Simulation summary

GGA-PBEsol predicts that tetragonal C3Si5 (space group P-4m2) (remark: doubtful) has a DOS near EF (about ±0.2 eV) of 0.291 states/eV per atom.

r²SCAN gives tetragonal CFe2RuZn (space group P4/mmm) (+3.6% strain along the [001] axis, no transverse cell relaxation) a DOS near EF (about ±0.2 eV) of 0.708 states/eV per atom, a spin polarisation in the vicinity of the Fermi level of -42.42 % and a highest spin moment of any atom of 2.421 μ_B.

DFT-LDA gives AgCuPS4 (space group I-4) a DOS near EF (about ±0.2 eV) of 0.629 states/eV per atom.

GGA-PBEsol gives tetragonal Al2MgY3 (space group P4/mmm) a DOS near EF (about ±0.2 eV) of 0.598 states/eV per atom, a GH of 34.80 GPa, an E_VRH of 87.25 GPa, a second-order elastic constant C11 of 81.99 GPa, a second-order elastic constant C12 of 44.87 GPa and a second-order elastic constant C13 of 50.91 GPa.

BEEF-vdW gives tetragonal PdRh5Ti2 (space group I4/mmm) a DOS near EF (about ±0.2 eV) of 0.889 states/eV per atom.

When unstrained Co2FeSi (L2_1 full Heusler, Fm-3m) is measured, the ordered moment is 2.6 μB (for Fe, 300 K, XMCD at L2). GGA-PBEsol predicts that L21 Co2FeSi (uniaxial strain ε = -1.5% along [111]) has a DOS near EF (about ±0.2 eV) of 1.261 states/eV per atom, an average Fermi velocity of 2.047 10⁵ m/s, a spin polarisation in the vicinity of the Fermi level of -70.92 %, a highest spin moment of any atom of 2.653 μ_B, a magnetocrystalline anisotropy energy E_MCA (positive favors an easy axis) of -0.016 meV/atom and a MAE per unit volume (positive for easy-axis anisotropy) of -0.238 MJ/m³.

GGA-PBEsol predicts that cubic Ga4NP3 (space group Pm-3m) (lattice fixed to that of Ga4As3N) (remark: doubtful) has a DOS near EF (about ±0.2 eV) of 0.524 states/eV per atom.

v2-sregTM predicts that trigonal Co7Ni2 (space group P-31m) has a DOS near EF (about ±0.2 eV) of 0.986 states/eV per atom, a spin polarisation in the vicinity of the Fermi level of -70.57 % and a highest spin moment of any atom of 1.833 μ_B.

vdW-DF-cx predicts that Ru3Ni (space group Pmm2) (+0.75% biaxial strain in the (001) plane) has a DOS near EF (about ±0.2 eV) of 1.023 states/eV per atom and an average Fermi velocity of 3.539 10⁵ m/s.

HSE predicts that tetragonal Ba2HfO6Ta (space group P4/mmm) has a DOS near EF (about ±0.2 eV) of 0.201 states/eV per atom.

r2SCAN+D3(BJ) predicts that 1T-titanium ditelluride (space group P-3m1) ((11-20)-plane biaxial strain: -3%, cell clamped out of plane) has a DOS near EF (about ±0.2 eV) of 0.415 states/eV per atom, an average Fermi velocity of 4.476 10⁵ m/s and a mean in-plane stress σ∥ (positive = tensile) of -2.912 GPa.

rev-vdW-DF2+SOC gives MnP2Se2 (space group P-3m1) a DOS near EF (about ±0.2 eV) of 0.598 states/eV per atom, a highest spin moment of any atom of 2.151 μ_B and a maximum on-site orbital magnetic moment (absolute value) of 0.019 μ_B.

r²SCAN predicts that tetragonal LaPb (space group I4_1/amd) has a DOS near EF (about ±0.2 eV) of 0.638 states/eV per atom and an average Fermi velocity of 4.999 10⁵ m/s.

DFT-LDA gives trigonal CGaMoTi (space group P-3m1) a DOS near EF (about ±0.2 eV) of 0.302 states/eV per atom.

r2SCAN+rVV10 gives rhombohedral S4Sb3 (space group R-3m) a DOS near EF (about ±0.2 eV) of 0.364 states/eV per atom.

GGA-PBEsol predicts that trigonal HfMoS6Sn (space group P3m1) has a DOS near EF (about ±0.2 eV) of 0.211 states/eV per atom.

GGA-PBEsol gives tetragonal Ir5Pd (space group P4/mmm) a DOS near EF (about ±0.2 eV) of 1.048 states/eV per atom, a GH of 193.8 GPa, an E_VRH of 489.9 GPa, a second-order elastic constant C11 of 642.3 GPa, a second-order elastic constant C12 of 178.0 GPa and a second-order elastic constant C13 of 237.4 GPa.

r2SCAN+SOC gives hexagonal PdSe2Zr6 (space group P-62m) (at 5 GPa) a DOS near EF (about ±0.2 eV) of 0.497 states/eV per atom.

revTPSS predicts that monoclinic As4CaGa2Sr2 (space group C2/m) has a DOS near EF (about ±0.2 eV) of 0.070 states/eV per atom.

HSE predicts that tetragonal BCCr4 (space group I422) has a DOS near EF (about ±0.2 eV) of 0.469 states/eV per atom.

GGA-PBEsol predicts that tetragonal Al4IrNi2Pt (space group I4mm) (uniaxial strain ε = -1.5% along [110]) has a DOS near EF (about ±0.2 eV) of 0.437 states/eV per atom, an E_strained − E_unstrained of 0.674 meV/atom and a uniaxial stress (+ tensile, − compressive) of -1.393 GPa.

v2-sregTM gives a two-dimensional structure of Se8Sn3Ti (lattice fixed to that of ZrSn3Se8) a DOS near EF (about ±0.2 eV) of 0.101 states/eV per atom.

r²SCAN gives tetragonal Ta7Ti (space group P4/mmm) a DOS near EF (about ±0.2 eV) of 1.446 states/eV per atom.

v2-sregTM predicts that TiNbNi2Zn2 (space group P-3m1) has a DOS near EF (about ±0.2 eV) of 0.475 states/eV per atom.